Computed values

YCuOTe in P4/nmm
functional: HSE06
average electron effective mass: 0.96 m_e

Ti2NbIn in Cmmm
functional: HSE06
density of electronic states g(E) within roughly 0.4 eV on either side of the Fermi level: 0.739 states/eV per atom

BaSe3 in P-421m
functional: PBEsol
cell volume per atom: 27 A^3/atom
observed: volume = 28.15 Å³/atom (diffraction)

strontium disulfide in C2/c, keeping the CaS<sub>2</sub> lattice
functional: PBEsol
calculated band gap: 1.2 eV
observed: SrS2 (C2/c): band gap = 2.47 eV (nanostructure, diffuse reflectance)